{"formula": "OSeSr2", "sg": "Pmmn", "xc": "r²SCAN", "V/N [Å^3/atom]": 25}
{"formula": "Co4ZnZr", "sg": "F-43m", "xc": "r²SCAN", "V/N [Å^3/atom]": 13}
{"formula": "BeS2Zn", "sg": "Pmn21", "xc": "r²SCAN", "V/N [Å^3/atom]": 17}
{"formula": "As5B4Ga", "sg": "I-4", "xc": "r2SCAN+rVV10", "V/N [Å^3/atom]": 15}
{"formula": "Au3IrSb4P8F48", "sg": "P-1", "xc": "HSE06+D3", "V/N [Å^3/atom]": 16}
{"formula": "AsPPd", "sg": "P213", "xc": "r²SCAN", "V/N [Å^3/atom]": 17}
{"formula": "Pd2PTe3", "sg": "P-3m1", "xc": "r²SCAN", "V/N [Å^3/atom]": 23}
{"formula": "potassium triniobate", "sg": "P21/m", "xc": "HSE06", "V/N [Å^3/atom]": 15, "lab value": "KNb3O8 (Cmcm): volume = 14.91 Å³/atom (diffraction)"}
{"formula": "lanthanum(III) sulfide", "sg": "Pnma", "xc": "r2SCAN+rVV10", "V/N [Å^3/atom]": 25, "lab value": "volume = 25.78 Å³/atom (diffraction)"}
{"formula": "Ni16Sb2Sn14Zr15", "sg": "I-42m", "xc": "r²SCAN", "V/N [Å^3/atom]": 19}
{"formula": "Bi2IrRhSe2", "sg": "P21", "xc": "r2SCAN+rVV10", "V/N [Å^3/atom]": 21}
{"formula": "bismuth trisulfide", "sg": "Ia-3", "xc": "r2SCAN+rVV10", "V/N [Å^3/atom]": 28, "lab value": "Bi2S3 (Pnma): volume = 25.11 Å³/atom (diffraction)"}
{"formula": "AlIn2Ni12Te2", "sg": "I4mm", "xc": "PBEsol", "V/N [Å^3/atom]": 13}
{"formula": "Ni12Ta3Ti", "sg": "Fmm2", "xc": "r²SCAN", "V/N [Å^3/atom]": 12}
{"formula": "LiN4PaSr3", "sg": "Pnna", "xc": "r²SCAN", "V/N [Å^3/atom]": 19}
{"formula": "O7Si2W", "sg": "P4212", "xc": "r²SCAN", "V/N [Å^3/atom]": 15}
{"formula": "Ag2Cs3LiS2Te", "sg": "Cmcm", "xc": "HSE06+D3", "V/N [Å^3/atom]": 30}
{"formula": "Ir2Ni29O32", "sg": "R-3m", "xc": "r2SCAN+U", "V/N [Å^3/atom]": 9}
{"formula": "RuIr2Ga4Sn", "sg": "P-4n2", "xc": "r²SCAN", "V/N [Å^3/atom]": 16}
{"formula": "Hf2AgB3", "sg": "Cmcm", "xc": "r²SCAN", "V/N [Å^3/atom]": 12}
{"formula": "Gd3I3KNO2", "sg": "Fmmm", "xc": "HSEsol", "V/N [Å^3/atom]": 26}
{"formula": "SiTe8W4", "sg": "F-43m", "xc": "r2SCAN+rVV10", "V/N [Å^3/atom]": 25}
{"formula": "Ti2ReRu5Al4", "sg": "P-3m1", "xc": "r²SCAN", "V/N [Å^3/atom]": 14}
{"formula": "AsInS", "sg": "P3m1", "xc": "optB86b-vdW", "V/N [Å^3/atom]": 26}
{"formula": "CaCuMo3Na3O12", "sg": "Ia-3", "xc": "r²SCAN", "V/N [Å^3/atom]": 14}
{"formula": "Ge4Lu7O20Tl", "sg": "Pc", "xc": "r²SCAN", "V/N [Å^3/atom]": 14}
{"formula": "Be8Ge16N31PZn8", "sg": "P1", "xc": "B3LYP", "V/N [Å^3/atom]": 11}
{"formula": "Ca4CdO5", "sg": "R-3m", "xc": "r2SCAN+rVV10", "V/N [Å^3/atom]": 13}
{"formula": "CrB-type YGe", "sg": "Cmcm", "xc": "r²SCAN", "V/N [Å^3/atom]": 23}
{"formula": "Ti2AgC", "sg": "P-3m1", "xc": "r²SCAN", "V/N [Å^3/atom]": 14}
{"formula": "HfTe3", "sg": "P21/m", "xc": "vdW-DF-cx", "V/N [Å^3/atom]": 28}
{"formula": "Ta3U", "sg": "Fm-3m", "xc": "r2SCAN+rVV10", "V/N [Å^3/atom]": 19}